Volume: theory against experiment

Ba2Co(PO4)2 (P21/c)
- calculated, r2SCAN+U: 14.71 Å³/atom
- expt.: 14.55 Å³/atom (diffraction)

monoclinic RbTaO3
- calculated, r2SCAN+rVV10: 16.42 Å³/atom
- calculated, HSE: 16.74 Å³/atom
- calculated, r²SCAN: 16.66 Å³/atom
- calculated, GGA-PBE: 17.17 Å³/atom
- calculated, GGA-PBEsol: 16.55 Å³/atom
- calculated, PET-OMAD-S (machine-learned potential): 16.52 Å³/atom
- calculated, SevenNet-l3i5 (machine-learned potential): 17.27 Å³/atom
- expt.: 16.53 Å³/atom (diffraction)

BaCu(SeO3)2 (C2/c)
- calculated, r²SCAN: 16.62 Å³/atom
- calculated, r2SCAN+U: 16.64 Å³/atom
- expt.: 16.47 Å³/atom (diffraction)

NaCaB5O6(OH)6·5H2O (P-1)
- calculated, vdW-DF2: 8.91 Å³/atom
- calculated, r²SCAN: 8.36 Å³/atom
- calculated, GGA-PBEsol: 8.19 Å³/atom
- calculated, GGA-PBE: 8.77 Å³/atom
- calculated, PBE0: 8.57 Å³/atom
- calculated, DFT-LDA: 7.68 Å³/atom
- calculated, SCAN: 8.25 Å³/atom
- calculated, r2SCAN+D3: 8.22 Å³/atom
- expt.: 8.61 Å³/atom (diffraction)

K3ScSi2O7 (P63/mmc)
- calculated, r²SCAN: 14.41 Å³/atom
- calculated, r2SCAN+rVV10: 14.29 Å³/atom
- calculated, PBE0: 14.41 Å³/atom
- expt.: 14.28 Å³/atom (diffraction)

Ba4TiAs4 (P-43n)
- calculated, HSEsol: 33.2 Å³/atom
- calculated, r²SCAN: 34.38 Å³/atom
- calculated, r2SCAN+rVV10: 33.84 Å³/atom
- expt.: 33.94 Å³/atom (diffraction)

LiMnVF6 (P42nm)
- calculated, HSE: 11.77 Å³/atom
- calculated, PET-OMat-S (machine-learned potential): 12.29 Å³/atom
- calculated, r2SCAN+rVV10: 11.39 Å³/atom
- calculated, GGA-PBEsol: 11.45 Å³/atom
- calculated, r²SCAN: 11.46 Å³/atom
- calculated, r2SCAN+U: 11.65 Å³/atom
- calculated, GGA-PBE: 12.05 Å³/atom
- calculated, MACE-MPA-0 (machine-learned potential): 12.61 Å³/atom
- expt.: 11.72 Å³/atom (293 K, diffraction)

C6H9F6NdO9 (P-1)
- calculated, r2SCAN+rVV10: 10.23 Å³/atom
- expt.: 11.08 Å³/atom (293 K, diffraction)

Eu2PdSi3 (P6/mmm)
- calculated, PBE+U: 22.46 Å³/atom
- calculated, r²SCAN: 21.38 Å³/atom
- expt.: 21.77 Å³/atom (diffraction)

Na2HgO2 (I4/mmm)
- calculated, PBE+D3: 15.75 Å³/atom
- calculated, HSE: 15.63 Å³/atom
- calculated, r²SCAN: 15.26 Å³/atom
- calculated, DFT-LDA: 14.23 Å³/atom
- calculated, GGA-PBE: 16.19 Å³/atom
- calculated, r2SCANh: 15.18 Å³/atom
- calculated, GGA-PBEsol: 15.43 Å³/atom
- calculated, SevenNet-l3i5 (machine-learned potential): 16.34 Å³/atom
- expt.: 15.49 Å³/atom (diffraction)
- expt.: 15.58 Å³/atom (diffraction)

Ca3Rh8B6 (Fmmm)
- calculated, GGA-PBE: 13.6 Å³/atom
- calculated, r²SCAN: 13.38 Å³/atom
- expt.: 13.37 Å³/atom (diffraction)

Sr2Pt2In (C2/c)
- calculated, r2SCAN+rVV10: 24.77 Å³/atom
- calculated, GGA-PBE: 25.75 Å³/atom
- calculated, MACE-MPA-0 (machine-learned potential): 25.86 Å³/atom
- calculated, GGA-PBEsol: 24.45 Å³/atom
- calculated, PET-OMat-S (machine-learned potential): 25.83 Å³/atom
- calculated, r²SCAN: 25.18 Å³/atom
- expt.: 24.86 Å³/atom (diffraction)

(H3O)Cl·H2O (P21/c)
- calculated, r2SCAN+rVV10: 9.46 Å³/atom
- expt.: 9.90 Å³/atom (diffraction)

C4H9NO2S (P-1)
- calculated, r2SCAN+D3(BJ)-ATM: 8.552 Å³/atom
- calculated, HSE06+D3: 8.645 Å³/atom
- calculated, r2SCAN+rVV10: 8.43 Å³/atom
- expt.: 8.75 Å³/atom (100 K, diffraction)
- expt.: 8.81 Å³/atom (175 K, diffraction)
- expt.: 8.79 Å³/atom (155 K, diffraction)
- expt.: 8.78 Å³/atom (135 K, diffraction)

C4H6ClLiN2 (Pca21)
- calculated, r2SCAN+rVV10: 12.15 Å³/atom
- expt.: 13.21 Å³/atom (170 K, diffraction)

C3H12GaP (P21/m)
- calculated, r2SCAN+rVV10: 9.76 Å³/atom
- expt.: 10.32 Å³/atom (150 K, diffraction)